First-principles data

compound; symmetry; case; lab value; theory; V/N [Å³/atom]
Pb₄Cd₂Se₅S; C2/m; -; -; r²SCAN; 26.9
15R-ZnS; -; +1.2% strain applied along the [11-20] axis; unstrained ZnS (15-layer polytype, R3m): volume 19.85 Å³/atom (diffraction); GGA-PBEsol; 19.3
Sb₂Se₂Te; R-3m; -; Sb2Se2Te (R3m): volume 28.79 Å³/atom (diffraction); r2SCAN+rVV10; 28.9
In₂Al₂AsSb₃; R3m; -; -; PET-MAD-S 1.6 (machine-learned potential); 30.5
Sc₃InN₄; Cmmm; -; -; HSE03; 11.7
CuAuSn; P4/nmm; -; -; PET-OMat-S (machine-learned potential); 19.9
Ba₂GaNbO₆; Fm-3m; +1.5% (111) biaxial strain; -; r²SCAN; 13.4
Pd₄Zn₂CdSn; P4/mmm; -; -; r²SCAN; 15.7
TiPt₂Ni; P4/mmm; -; -; optPBE-vdW; 14.4
Sr2SiGeO6; P21; -; -; GGA-PBEsol; 14.4
Ti2TaAlC2; P63mc; -; -; rev-vdW-DF2; 12.8
MgCdSe2; R3m; -3.6% uniaxial strain along [0001]; -; HSE; 27.2